Calculated properties

At the DFT-r2SCAN level, TaCu₂ (Immm, orthorhombic) shows a formation enthalpy of 0.16 eV per atom.
According to DFT-r2SCAN, Hf4CoNi3Ge4 (I-42m) has a formation enthalpy of -0.70 eV per atom.
According to AM05, NiTaNb₂W₄ (C2/m, monoclinic) (in the TiTaNb₂W₄ lattice) has a DOS within ~0.2 eV of E_F of 0.850 states/eV per atom.
According to OFR2, Ca₅Au₄Ga (P4/mmm, tetragonal) (in the Ca₅Au₄Mg lattice) (remark: doubtful) has a DOS within ~0.2 eV of E_F of 0.702 states/eV per atom.
At the RS-DDH level, C4H3Cl2NS (P21/c) shows a computed bandgap of 5.83 eV.
According to r2SCAN+SOC, BaAg₂AlSe₄ (I4̄2m, tetragonal) has an atomic volume of 26.0 Å³ per atom.
At the DFT-PBEsol level, Na₂FeH₄ (Fmmm, orthorhombic) (↑↑ spin arrangement) shows an atomic volume of 9.3 Å³ per atom.
At the vdW-DF3-opt2 level, Zr₂NiAsP (P6₃/mmc, hexagonal) shows a DOS within ~0.2 eV of E_F of 0.194 states/eV per atom.
At the rVV10 level, C₁₄N₂H₆SeS (P1, triclinic) (at 1.5 GPa) shows a computed direct band gap of 1.546 eV.
At the SevenNet-0 (machine-learned potential) level, layered perovskite La₂Ti₂O₇ (P2₁, monoclinic) shows a formation enthalpy of -3.39 eV per atom.
At the r2SCAN+D4 level, CH₇N₇O₄ (Pc, monoclinic) (+1.5% isotropic strain within the (001) plane) shows an atomic volume of 9.1 Å³ per atom. As measured, unstrained CH7N7O4 (Pc) has a volume of 9.59 Å³/atom (293 K, diffraction).
According to DFT-r2SCAN, cubic Laves phase NpOs₂ has a net spin moment of 0.00 μB/atom. Experiment gives NpOs2 (Fd-3m) a saturation moment per atom of 0.13 μB (Laves).